DFT results

Task: estimate the r2SCAN meta-GGA result for the La-Cu-Pb-Sn compound La$_{2}$Cu$_{2}$PbSn (space group P$\bar{6}$m2, no. 187) (+0.8% biaxial strain in the (0001) plane).
Answer: volume per atom 25.7 Å³/atom

Task: estimate the r2SCAN meta-GGA result for hafnium palladium oxide (HfPd$_{2}$O$_{6}$) (space group P$\bar{3}$1m, no. 162).
Answer: bulk modulus K 227 GPa

Task: estimate the DFT (PBEsol) result for the Mn-Al compound Mn$_{7}$Al$_{2}$ (space group P$\bar{3}$m1, no. 164) (remark: doubtful).
Answer: enthalpy of formation -0.15 eV per atom

In experiments on PuSn3 (Pm-3m), the volume is 24.81 Å³/atom (diffraction).
Q: What does HISS give for the Pu-Sn compound PuSn$_{3}$ (space group Pm$\bar{3}$m, no. 221) (remark: not the ground state)?
A: The volume per atom is 25.1 Å³/atom.

Q: What does r2SCAN+rVV10 give for copper selenide (Cu$_{2}$Se$_{3}$) (space group Cmcm, no. 63) (+0.8% biaxial strain in the (010) plane)?
A: The longest Cu–X distance (X = first-shell neighbor) is 2.662 angstrom and the strain perpendicular to the (010) plane is -0.917 %.

Q: What does r2SCAN meta-GGA give for Li$_{2}$YAsO$_{4}$ (space group P2/m, no. 10)?
A: The mean distance d$_{avg}$ of the 6 nearest atoms from the Li site is 2.269 angstrom.

Task: estimate the DFT (PBEsol) result for the Co-Pd-Ni compound CoPdNi (space group Imm2, no. 44).
Answer: N(E) within ~0.2 eV of E$_{F}$ 0.936 states/eV per atom, average Fermi velocity 3.131 10⁵ m/s, spin polarization around the Fermi energy -69.57 %, largest atomic spin magnetic moment 1.854 μ_B, MAE per atom (> 0 for easy axis) -0.003 meV/atom and E$_{MCA}$/V (easy axis positive) -0.044 MJ/m³

Q: What does optB88-vdW give for TeSe2 (space group C2)?
A: The volume per atom is 28.5 Å³/atom.

Q: What does PBEsol+SOC give for MnFe5Al6 (space group P4/mmm) (+3.38% shear strain between [110] and [001]) (remark: doubtful)?
A: The magnetic moment per atom is 0.08 μB/atom.

Q: What does HLE17 give for barium iron tin oxide (Ba$_{3}$Fe$_{2}$SnO$_{9}$) (space group P$\bar{3}$m1, no. 164)?
A: The largest atomic spin magnetic moment is 3.536 μ_B.

Q: What does r2SCAN meta-GGA give for chromium silver telluride (CrAg$_{3}$Te$_{4}$) (space group P$\bar{4}$3m, no. 215)?
A: The N(E) within ~0.2 eV of E$_{F}$ is 0.483 states/eV per atom, the spin polarization around the Fermi energy is 29.43 % and the largest atomic spin magnetic moment is 2.458 μ_B.

Task: estimate the r2SCAN meta-GGA result for PbCdSSe (space group Cm, no. 8) (on the lattice of PbHgSSe).
Answer: CBM effective mass 0.23 m0

Q: What does DFT-LDA give for the Pt-Cu-Zn compound Pt$_{2}$CuZn (space group Pmmm, no. 47)?
A: The N(E) within ~0.2 eV of E$_{F}$ is 0.356 states/eV per atom and the average Fermi velocity is 7.172 10⁵ m/s.

Task: estimate the DFT (PBEsol) result for iron gold silicide (Fe$_{2}$Au$_{5}$Si) (space group Pbam, no. 55) (on the lattice of Fe2Rh5Si).
Answer: N(E) within ~0.4 eV of E$_{F}$ 0.825 states/eV per atom, spin polarization around the Fermi energy -66.90 % and largest atomic spin magnetic moment 2.436 μ_B

Q: What does PET-OMat-S (machine-learned potential) give for GaAl$_{5}$P$_{5}$N (space group P3m1, no. 156)?
A: The lowest zone-center optical phonon frequency (negative if imaginary) is 57.86 1/cm.

Task: estimate the PET-OMat-S (machine-learned potential) result for Rb₂S₄SeTe (space group P1) (uniaxial [001] strain of -2.4%).
Answer: strain-induced change in total energy 0.618 meV/atom and stress along the uniaxial loading direction (positive for tension) -0.248 GPa

Q: What does rev-vdW-DF2 give for Ta2Sn3S6Se4 (space group P3m1)?
A: The N(E) within ~0.4 eV of E$_{F}$ is 0.289 states/eV per atom.

Q: What does DFT (PBEsol) give for the Co-Ag compound Co$_{7}$Ag (space group Fmm2, no. 42) (+3% biaxial strain in the (001) plane, other dimensions held)?
A: The computed band gap E$_{g}$ is 0.00 eV.

Task: estimate the WC result for Al$_{8}$PAs$_{5}$Sb$_{2}$ (space group R3m, no. 160).
Answer: CBM effective mass 0.34 m0

Q: What does DFT (PBEsol) give for the Zr-Rh compound Zr$_{8}$Rh (space group I4/mmm, no. 139) (on the lattice of Nb8Rh)?
A: The computed band gap E$_{g}$ is 0.00 eV.

Task: estimate the AK13 result for sodium indium hafnium fluoride (NaInHfF$_{6}$) (space group P312, no. 149) (+3% biaxial strain in the (10-10) plane, other dimensions held).
Answer: computed band gap E$_{g}$ 6.32 eV

Task: estimate the DFT-LDA result for P₂TeSeS (space group #12) (remark: doubtful: it includes the strain energy of another functional's geometry).
Answer: enthalpy of formation 0.00 eV per atom

Q: What does DFT-LDA give for titanium zirconium vanadium sulfide (TiZrVS$_{6}$) (space group P3m1, no. 156) (remark: doubtful: it includes the strain energy of another functional's geometry)?
A: The enthalpy of formation is -1.33 eV per atom.

Task: estimate the DFT (PBEsol) result for MgZnSSe (space group R3m).
Answer: volume per atom 22.5 Å³/atom

Task: estimate the rVV10 result for C$_{14}$H$_{8}$CuAs$_{6}$O$_{2}$ (space group P$\bar{1}$, no. 2) (at 3 GPa).
Answer: computed band gap E$_{g}$ 0.00 eV

Q: What does HSE06 hybrid DFT give for Sr$_{2}$CdGeN (space group P2$_{1}$/m, no. 11)?
A: The N(E) within ~0.2 eV of E$_{F}$ is 0.360 states/eV per atom.

When CF4 (C2/c) at ambient pressure is measured, the volume is 13.32 Å³/atom (diffraction).
Q: What does DFT-LDA give for carbon tetrafluoride (space group C2/c, no. 15) (at 2 GPa)?
A: The volume per atom is 9.9 Å³/atom.

Task: estimate the DFT (PBEsol) result for MgZn$_{3}$TeSe$_{3}$ (space group Cm, no. 8).
Answer: mean distance d$_{avg}$ of the 4 nearest atoms from the Zn site 2.507 angstrom

Task: estimate the HSE06 hybrid DFT result for barium zinc silicide (BaZn$_{2}$Si) (space group Cmcm, no. 63).
Answer: enthalpy of formation -0.22 eV per atom

Task: estimate the MS-B86bl result for the Mn-Fe-Pd-Ni compound Mn$_{3}$Fe$_{3}$PdNi (space group Cmcm, no. 63).
Answer: N(E) within ~0.4 eV of E$_{F}$ 0.731 states/eV per atom, spin polarization around the Fermi energy 34.80 % and largest atomic spin magnetic moment 3.341 μ_B

Q: What does r2SCAN meta-GGA give for the Co-Cu-Al compound Co$_{3}$CuAl$_{4}$ (space group P4/mmm, no. 123) (+2.4% uniaxial strain along [100])?
A: The volume per atom is 11.7 Å³/atom.

Experiment gives Te0.4Se0.6 (alloy, P3121) a band gap of 1.25 eV (film, transmittance and reflectance).
Q: What does r2SCAN+D3(BJ) give for Se$_{3}$Te$_{2}$ (space group Cc, no. 9) (+3.6% biaxial strain in the (001) plane)?
A: The computed minimum direct band gap is 1.271 eV.